Simulation summary

compound; space group; method; result; measured
BeFe(BF₄)F₃; P1, #1; r²SCAN+U; V/N 13.8 Å3/atom; -
RbBF₄ (rubidium fluoroborate); I4₁/amd, #141; r²SCAN0; ΔE_f -3.34 eV per atom; RbBF4 (Pnma): formation enthalpy = -1880 kJ/mol
antifluorite K₂IrCl₆; -; r²SCAN+rVV10; "volumetric mass density 3.62 g/cm³; energy relative to competing phases -66 meV per atom; crystal binding energy relative to isolated atoms 3.41 eV per atom; Fermi-level density of states 0.56 per eV per atom"; -
Mn₂CrTi₂N₅; R3m, #160; r²SCAN+rVV10; "volumetric mass density 5.32 g/cm³; energy relative to competing phases 52 meV per atom; crystal binding energy relative to isolated atoms 5.66 eV per atom"; -
Y₂Co₁₁Ni₆; R3̄m, #166; DFT (r2SCAN); total magnetic moment per atom 1.14 μB/atom; -
Te4Se5; P1; hybrid DFT (HSE06); calculated bandgap energy 0.72 eV; -
Cs₂HgPdI₆; I4/mmm, #139; HSEsol; total magnetic moment per atom 0.00 μB/atom; -
YWC₂; P6₃/mmc, #194; DFT (r2SCAN); "volumetric mass density 9.88 g/cm³; energy relative to competing phases 136 meV per atom; crystal binding energy relative to isolated atoms 7.08 eV per atom; Fermi-level density of states 0.50 per eV per atom"; -
BaAuBO₃; P2₁/m, #11; hybrid DFT (HSE06); calculated lowest direct bandgap 2.10 eV; -
KLiMg₂As₂; P4/nmm, #129; r²SCAN+rVV10; ΔE_f -0.85 eV per atom; -
C15 Laves phase TaV₂; -; DFT (r2SCAN); "modulus of rigidity (G) 32 GPa; Young's modulus 91 GPa"; "shear modulus = 47.8 GPa (10 K, resonant ultrasound spectroscopy); TaV2 (alloy, Im-3m): Young's modulus = 143.8 GPa (295 K, resonant ultrasound spectroscopy)"
EuMn₂Ge₂; I4/mmm, #139; DFT (r2SCAN); V/N 19.3 Å3/atom; -
Pb₃WO₆; Cm, #8; r²SCAN+rVV10; ΔE_f -1.72 eV per atom; -
Ag2B3AsS8; P-4; DFT (r2SCAN); "volumetric mass density 3.77 g/cm³; energy relative to competing phases 101 meV per atom; crystal binding energy relative to isolated atoms 3.87 eV per atom"; -
CoNbCl6; R3; r²SCAN+U+rVV10; "maximum local magnetic moment 2.64 μ_B; saturation magnetisation μ_0M_s 0.12 T; energy of the lowest non-ferromagnetic order relative to the ferromagnetic state 2 meV per magnetic atom"; -
La2NiH6; P3m1; DFT (r2SCAN); r2SCAN electronic dielectric constant 8.12; -